DFT results

AM05+SOC run on L12 Ni3Pd finished: net magnetic moment = 0.6 μB/atom; vs experiment: Ni0.75Pd0.25 (alloy, Fm-3m): saturation moment per atom 0.59 μB
DFT (PBEsol) run on PrCoCuB2 in No. 22 finished: net magnetic moment = 0.5 μB/atom
optB86b-vdW+U run on ErPtBi in F-43m, +2% biaxial strain in the (001) plane finished: net magnetic moment = 1.0 μB/atom
WC run on Hf3MoCN3 in No. 221 finished: net magnetic moment = 0.1 μB/atom
WC run on FeRh2In in R-3m (remark: not the ground state) finished: net magnetic moment = 0.0 μB/atom
r²SCAN+SOC run on PdNi2Ga in No. 123 finished: net magnetic moment = 0.2 μB/atom
DFT (PBEsol) run on FeGa in No. 191 finished: net magnetic moment = 0.9 μB/atom
MS2 run on LiRuBr6 in No. 148 (remark: not the ground state) finished: net magnetic moment = 0.4 μB/atom
SCAN+rVV10 run on Mn6InGaC2 in No. 225, under uniaxial strain of +2% in the [001] direction finished: net magnetic moment = 2.0 μB/atom
hybrid DFT (HSE06) run on Gd2Si2O7 in C2/m, at 20 GPa finished: net magnetic moment = 1.3 μB/atom
HISS run on AgMnO2 in No. 12 (remark: not the ground state) finished: net magnetic moment = 1.0 μB/atom
hybrid DFT (HSE06) run on Sc2MnAuC in No. 123, external pressure of 4 GPa (remark: not the ground state) finished: net magnetic moment = 0.7 μB/atom
hybrid DFT (HSE06) run on MnRh2Ga in No. 225, under uniaxial strain of -0.75% in the [001] direction finished: net magnetic moment = 1.2 μB/atom
AM05 run on L12 FePt3, under uniaxial strain of +1.5% in the [110] direction (remark: not the ground state) finished: net magnetic moment = 1.1 μB/atom; vs experiment: unstrained FePt3 (disordered fcc, Fm-3m): saturation moment per atom 1 μB (disordered by cold working, low temperature)
hybrid DFT (HSE06) run on NaCrTiS4 in No. 8 finished: net magnetic moment = 0.4 μB/atom
r²SCAN+SOC run on NdHI2 in No. 194, [11-20], [0001] shear strain component = +0.75% finished: net magnetic moment = 0.7 μB/atom
DFT (r2SCAN) run on TiIrCoAl in No. 216, external pressure of 4 GPa finished: net magnetic moment = 0.2 μB/atom
hybrid DFT (HSE06) run on HfRuCoZn in No. 216, lattice parameters set to HfRuCoAl values finished: net magnetic moment = 0.2 μB/atom
DFT (PBEsol) run on CaV2O5 in No. 59 finished: net magnetic moment = 0.0 μB/atom
PBEsol+SOC run on YVOSe2 in C2/m, at 5 GPa finished: net magnetic moment = 0.4 μB/atom
DFT (PBEsol) run on Mn3Pt2 in No. 123, lattice parameters set to Mn3Ni2 values finished: net magnetic moment = 1.6 μB/atom
DFT (r2SCAN) run on CoNi3Cu8 in No. 164 finished: net magnetic moment = 0.3 μB/atom
HLE17 run on Sr2MnZnO2S2 in Cm finished: net magnetic moment = 0.0 μB/atom
LAK run on MnIn in No. 191 finished: net magnetic moment = 1.8 μB/atom
DFT (LDA) run on CoPtNi in Imm2 finished: net magnetic moment = 0.9 μB/atom
DFT (PBEsol) run on Heusler Co2FeSi, +2.25% isotropic strain within the (001) plane finished: net magnetic moment = 1.3 μB/atom; vs experiment: unstrained Co2FeSi (Fm-3m): saturation moment per atom 1.482 μB (powder, 4.2 K, SQUID magnetometry)
HSEsol run on MnAl in P4/mmm finished: net magnetic moment = 1.8 μB/atom
WC run on YbMn2Sb2 in No. 164 finished: net magnetic moment = 0.0 μB/atom
DFT (r2SCAN) run on Mn7S3Te4 in No. 44 (remark: not the ground state) finished: net magnetic moment = 2.5 μB/atom
PBEsol+SOC run on Mg2CoAg in No. 123, lattice parameters set to Mg2PtAg values finished: net magnetic moment = 0.2 μB/atom
r²SCAN+rVV10 run on RuAlCl6 in No. 166, under uniaxial strain of +1% in the [0001] direction (remark: not the ground state) finished: net magnetic moment = 0.0 μB/atom
DFT (LDA) run on CoPd5 in No. 189, +0.75% isotropic strain within the (10-10) plane finished: net magnetic moment = 0.6 μB/atom